Calculated properties

crystal	space group	system	experimental value	functional	result
SrPtGe2	R-3m	-	-	HSEsol	DOS within ~0.2 eV of EF 0.246 states/eV per atom; mean carrier speed at the Fermi energy 8.840 10⁵ m/s
CsUO3Br	P21/m	-	-	LDA+SOC	calculated minimum direct band gap 1.383 eV
FeAg3F7	Cmmm	+3.6% shear strain between [100] and [001]	-	AM05	magnetization M 0.37 Bohr magnetons per atom
MoB3	R-3m	-	-	HSE06	average volume per atom 9.0 Å³ per atom
wurtzite MgS	-	started as wurtzite	MgS (Fm-3m): formation enthalpy -346 kJ/mol (298.15 K)	PET-OMAD-S (machine-learned potential)	formation energy -1.43 eV per atom
BaPbAu2As2	P-3m1	+1.6% biaxial strain in the (11-20) plane, other dimensions held	-	PBEsol	DOS within ~0.2 eV of EF 0.168 states/eV per atom; energy relative to the unstrained structure 5.180 meV/atom; average in-plane stress (tensile positive) 2.144 GPa
Zn2Sn4Se5Te	P3m1	-	-	PBEsol	calculated bandgap energy 0.00 eV
hexagonal diamond Si	P63/mmc	+0.75% shear strain between [0001] and [1-100]	unstrained Si (4-layer polytype, P63/mmc): band gap 1.2 eV (optical transmission)	GFN1-xTB (tight binding)	calculated bandgap energy 0.47 eV